PBEsol gives MgCd2ZnSSe3 (Pm) (remark: doubtful) a static ε$_{r}$ of 9.9.
HISS gives HfWSi (Pnma) a calculated VBM–CBM gap of 0.00 eV.
PBEsol predicts that β′-MoO3 (P21/c) has a minimum first-shell coordination distance d$_{min}$ of Mo of 1.730 Å and a largest Mo–ligand distance in the first coordination shell of 2.236 Å.
PBEsol predicts that TaNi$_{4}$Ga (F-43m) has a mean atomic volume of 12.0 Å3/atom.
r2SCAN predicts that Na$_{2}$TlInF$_{6}$ (R3) (shear strain of +1.5% between the [0001] and [11-20] directions) has a calculated VBM–CBM gap of 4.44 eV.
PBEsol gives W$_{3}$GeO$_{8}$ (Immm) (remark: doubtful: the cell and its end members may not have kept one structure) a formation energy referenced to the P42/mnm phases of GeO$_{2}$ and WO$_{2}$ of 89.70 meV atom⁻¹.
HSE06 predicts that TaGa$_{3}$ (Fmmm) has a mean atomic volume of 15.7 Å3/atom. As measured, TaGa3 (I4/mmm) has a volume of 16.05 Å³/atom (diffraction).
SOGGA11-X gives zincblende SiGe (F-43m) (biaxially strained by -1% in the (110) plane) a calculated VBM–CBM gap of 2.63 eV. In the lab, Si0.5Ge0.5 (alloy, amorphous) shows an optical gap of 1.43 eV (film, hydrogenated a-Si,Ge:H, about 50 at.% Ge, magnetron sputtered, Tauc plot).
optB88-vdW predicts that Mo$_{4}$ZnSiC$_{2}$ (P-6m2) (remark: doubtful: the average over energy may be far from the value at the Fermi level itself, and can even change the other way) has a N(E) within ~0.2 eV of E$_{F}$ of 0.483 states/eV per atom.
HSE06 gives Cs$_{4}$Sn$_{3}$PbSb$_{4}$ (P3m1) ((10-10)-plane biaxial strain: -2.4%, cell clamped out of plane) a calculated VBM–CBM gap of 0.49 eV.
HSE06 predicts that LaPdSi (I4$_{1}$md) (+2.25% uniaxial deformation along [110], cell otherwise fixed) has a calculated VBM–CBM gap of 0.00 eV.
r2SCAN+D3(BJ) gives La$_{2}$AlSi$_{2}$ (Immm) (at the lattice parameters of La$_{2}$InSi$_{2}$) a N(E) within ~0.2 eV of E$_{F}$ of 0.673 states/eV per atom.